First-principles data

Compound & Symmetry & System & Theory & Coherence fraction κC/κL at 300 K (MLIP, BTE) [%] & Relative weight of the four-phonon channel in the scattering of phonons that carry heat, from MLIP-based Boltzmann transport at 300 K [%] & Phonon MFP at 50% of cumulative κL at 300 K from the Boltzmann transport equation with an MLIP [nm] & BTE-calculated a-axis lattice thermal conductivity κL at T = 300 K using a machine learning potential (MLP) [W m-1 K-1] & κ_lat along the b axis at 300 K from the phonon Boltzmann equation with a machine-learned potential [W m-1 K-1] & Lattice thermal conductivity κL in the c direction at 300 K from the phonon BTE with a machine learning interatomic potential [W m-1 K-1] & observed \\
\hline
CuPdO2 & P42/mmc & temperature: 300 & Boltzmann equation in PET-MAD, on a structure that the potential relaxed and DFT didn't & 1.36 & 9.0 & 102.8 & 29.71 & 29.71 & 33.86 & - \\
tetragonal CsCu4InSnAs4Se12 & I-4, tetragonal & temperature: 300 & Boltzmann equation in PET-MAD, on a structure that the potential relaxed and DFT didn't & 15.00 & 17.0 & 45.0 & 0.94 & 0.94 & 0.80 & - \\
CaMg2Bi2 & P-3m1 & temperature: 300, grain: 50 & Boltzmann equation in PET-MAD, on a structure that the potential relaxed and DFT didn't & 1.07 & 14.0 & 56.5 & 3.96 & 3.96 & 4.02 & thermal conductivity 2.91 W/(m K) (polycrystal, 295 K, less the electrons' part, measured total less Wiedemann-Franz electronic part) \\
orthorhombic Cs3TlSb2 & Ibam, orthorhombic & temperature: 300 & Boltzmann equation in PET-MAD, on a structure that the potential relaxed and DFT didn't & 22.00 & 20.0 & 7.6 & 0.29 & 0.23 & 0.39 & - \\
MgTiSb2O8 & Cmmm & temperature: 300, grain: 20 & Boltzmann equation in PET-MAD, on a structure that the potential relaxed and DFT didn't & 1.74 & 3.4 & 58.3 & 15.15 & 22.10 & 28.96 & - \\
cubic TiRuTe & F-43m, cubic & temperature: 300 & Boltzmann equation in PET-MAD, on a structure that the potential relaxed and DFT didn't & 0.00 & 6.0 & 62.3 & 18.61 & 18.61 & 18.61 & - \\
orthorhombic cesium stannate (Cs2SnO3) & Cmce, orthorhombic & temperature: 300 & Boltzmann equation in PET-MAD, on a structure that the potential relaxed and DFT didn't & 29.50 & 19.1 & 5.4 & 1.04 & 0.51 & 0.64 & - \\
orthorhombic CsAlSiO4 & Pna2_1, orthorhombic & temperature: 300 & Boltzmann equation in PET-MAD, on a structure that the potential relaxed and DFT didn't & 29.00 & 20.0 & 2.1 & 0.92 & 2.15 & 2.50 & - \\